PBE run on orthorhombic Cu1 H2 Na1 S2 (space group #49), +0.5% biaxial strain in the (010) plane finished: theoretical smallest direct gap = 1.587 eV
WC run on Bi2 Ge1 Te4, nanosheet, +1% uniaxial strain along a shortest lattice vector finished: theoretical smallest direct gap = 0.516 eV
MACE-MPA-0 (machine-learned potential) run on monoclinic Ge1 Si1 Sn1 (space group #8), +0.8% biaxial strain in the (001) plane finished: ΔE vs. the undeformed cell = 0.907 meV/atom, mean in-plane normal stress in the tension-positive convention = 0.697 GPa
PBEsol run on hexagonal manganese selenide (MnSe) (space group #194) finished: a-axis length = 3.677 Å, cell length c = 6.035 Å, crystallographic density D_x = 6.292 g/cc, average distance from each atom to its closest neighbor = 2.605 Å [lab value: a = 3.87, c = 6.3 Å (NiAs type, powder, 4.2 K, neutron diffraction); MnSe (cubic, Fm-3m): density 5.45 g/cm³ (298 K)]
r2SCAN run on CrTaO4 (space group Pmn21), spins ferromagnetic finished: maximum local spin moment = 2.342 μB
HSE06@PBE run on rhombohedral Bi1 Li2 Nb1 O6 (space group #146) finished: theoretical E_g = 2.70 eV
PET-OMAD-S (machine-learned potential) run on ZrTaCN (space group P3m1), -1.5% biaxial strain in the (0001) plane finished: ΔE vs. the undeformed cell = 9.689 meV/atom, mean in-plane normal stress in the tension-positive convention = -9.133 GPa
PBEsol run on monoclinic ordered Hf0.5Ti0.5Ge0.5Si1.5 (space group #5) finished: DOS within ~0.2 eV of E_F = 0.345 states/eV per atom
r2SCAN run on monoclinic Al4 Co2 Ti1 (space group #8), -0.75% uniaxial strain along [001] finished: DOS within ~0.2 eV of E_F = 0.551 states/eV per atom, ΔE vs. the undeformed cell = 0.340 meV/atom, tension-positive uniaxial stress = -1.117 GPa
PET-OMat-S (machine-learned potential) run on cubic Au1 Ni1 Pd1 Zn1 (space group #216) finished: formation enthalpy = -0.21 eV atom⁻¹
optB88-vdW run on tetragonal niobium phosphide (NbP) (space group #109), +3% uniaxial strain along [001] finished: softest optical mode frequency at q = 0 (negative if unstable) = 170.4 cm-1
B3PW91 run on orthorhombic ordered Si0.5Ge0.5 (space group #51), +5.4% shear strain between [010] and [100] finished: theoretical smallest direct gap = 1.474 eV
PBEsol run on orthorhombic indium vanadate finished: crystallographic density D_x = 4.675 g/cc, average distance from each atom to its closest neighbor = 1.780 Å, a-axis length = 5.745 Å, b = 8.547 Å, cell length c = 6.648 Å, shortest In–X distance (X any atom) = 2.137 Å [lab value: a = 5.733, b = 8.501, c = 6.559 Å (powder XRD, on the paper's own axes); InVO4 (phase not stated): density 4.61 g/cm³ (crystalline phase)]
LAK run on hexagonal Al1 In1 O3 (space group #194), +0.75% biaxial strain in the (0001) plane finished: effective mass of electrons = 0.29 m_e
PET-OMat-S (machine-learned potential) run on Zr2NiAuIn (space group Cmmm) finished: formation enthalpy = -0.54 eV atom⁻¹
PBEsol run on tetragonal ordered HgS0.75Te0.25 (space group #121), +2.4% biaxial strain in the (001) plane finished: ΔE vs. the undeformed cell = 3.725 meV/atom, mean in-plane normal stress in the tension-positive convention = 0.923 GPa
PBEsol run on tetragonal Hf1 O7 Sn1 Sr3 (space group #107) finished: effective mass of electrons = 0.43 m_e
GFN1-xTB (tight binding) run on wurtzite gallium phosphide (space group #186) finished: total energy per atom referenced to the zinc-blende (B3) structure = 7.11 meV/atom
PBE0 run on orthorhombic Ag2 Ba1 Se4 Sn1 (space group #23), +1.5% uniaxial strain along [001] finished: theoretical E_g = 1.41 eV [lab value: unstrained Ag2 Ba1 Se4 Sn1 (I222): band gap 1.42 eV (298 K, diffuse reflectance)]
HSE06@PBE run on CaCdBr4 (space group P2/m), +3% uniaxial strain along [001] finished: theoretical smallest direct gap = 4.061 eV
PET-MAD-S 1.6 (machine-learned potential) run on chalcopyrite-type zinc germanium phosphide finished: volume = 20.0 Å3/atom [lab value: volume 20.05 Å³/atom (diffraction)]
PBEsol run on trigonal Re1 S2 Se2 Ta1 (space group #156) finished: DOS within ~0.2 eV of E_F = 0.754 states/eV per atom
PBE run on trigonal ordered ReS1.5Te0.5 (space group #156) (remark: doubtful: it includes the strain energy of another functional's geometry) finished: formation enthalpy = -0.14 eV atom⁻¹
LDA run on CaMgCl4 (space group C2/m), C2/m order with 67% unlike pairs finished: theoretical E_g = 4.71 eV